Calculated properties

tetragonal CsO2Sc [P4/nmm, tetragonal], constrained to the RbScO2 lattice by HSE06 => calculated smallest direct gap 5.004 eV
B4 MgSe, +2.4% (10-10) biaxial strain by PBEsol => calculated smallest direct gap 2.357 eV; vs lab value: unstrained MgSe (zinc blende, F-43m): band gap = 4.05 eV (300 K)
monoclinic NbO4Y [P2/c, monoclinic], constrained to the InNbO4 lattice by HSE06 => calculated smallest direct gap 5.222 eV; vs lab value: unstrained NbO4Y (monoclinic fergusonite, C2/c): band gap = 4.55 eV (powder, UV-vis diffuse reflectance)
Al5P4As [Imm2], at 8 GPa by DD-r2SCANH => calculated smallest direct gap 2.179 eV
tetragonal FLaS2Sr [P4/nmm, tetragonal] by HSE06 => calculated smallest direct gap 1.152 eV
cubic BAs [F-43m], +2% uniaxial strain along [001] by WC => calculated smallest direct gap 3.133 eV; vs lab value: unstrained BAs (F-43m): smallest direct gap = 4.12 eV (298 K, ellipsometry)
Sr3Bi2O8 [R-3m], on the lattice of Sr3V2O8 by HSE06 => calculated smallest direct gap 3.003 eV
RbKAlF5 [Pmmm], +4.5% shear strain between [010] and [100] by r2SCAN+D3(BJ) => calculated smallest direct gap 7.408 eV
trigonal MgSe2Zn [P3m1, trigonal], uniaxial strain ∥ [0001]: -3% by B1WC => calculated smallest direct gap 2.513 eV
tetragonal Ga4GeP2Se [I-42m, tetragonal] by HSE06 => calculated smallest direct gap 1.757 eV, hole mass (harmonic mean over directions) 0.206 m_e
cubic As4Sn3 [P-43m, cubic] by TASK => calculated smallest direct gap 1.217 eV
monoclinic Cu2Ga2O3S [Cm, monoclinic] by GW (G₀W₀@HSE06) => calculated smallest direct gap 2.241 eV
trigonal As2Mg2Sr [P-3m1, trigonal], +4.5% [0001] uniaxial strain, lateral dimensions fixed by GW (G₀W₀@PBEsol) => calculated smallest direct gap 2.034 eV
NaAlTe2 [P-4m2] by HSE12s => calculated smallest direct gap 2.011 eV
orthorhombic PbSe4Sr3 [Pmmm, orthorhombic] by HSE06 => calculated smallest direct gap 2.665 eV
tetragonal KLi2NaSe2 [P4mm, tetragonal], constrained to the KNaLi2S2 lattice by DD-r2SCANH => calculated smallest direct gap 4.420 eV
SiTe2 [I-42d], -1.6% uniaxial strain along [001] by LDA (remark: doubtful: it relaxed to a cell whose proportions differ from the given one's by over 8%) => calculated smallest direct gap 0.992 eV
K3InP2 [Ibam] by HLE17 => calculated smallest direct gap 1.673 eV
orthorhombic Al2In2NP3 [Amm2, orthorhombic] by HSE06 => calculated smallest direct gap 0.210 eV
monoclinic Ba3Ca2S6Sn [C2, monoclinic] by HSE06 => calculated smallest direct gap 2.843 eV
rhombohedral GeSi4 [R-3m, rhombohedral] by PBE0 => calculated smallest direct gap 2.625 eV
CdZn3S4 [P-4m2] by LDA => calculated smallest direct gap 1.470 eV; vs lab value: Cd0.25Zn0.75S (alloy, P63mc): band gap = 3.2 eV (film, optical absorption)
rhombohedral MgO2Zn [R-3m, rhombohedral] by vdW-DF2 => calculated smallest direct gap 2.639 eV; vs lab value: MgO2Zn (alloy, P63mc): band gap = 4.5 eV (film)
KTaO3 [Cmmm] by HSE06 => calculated smallest direct gap 4.327 eV; vs lab value: KTaO3 (Pm-3m): smallest direct gap = 4.15 eV (295 K, spectroscopic ellipsometry)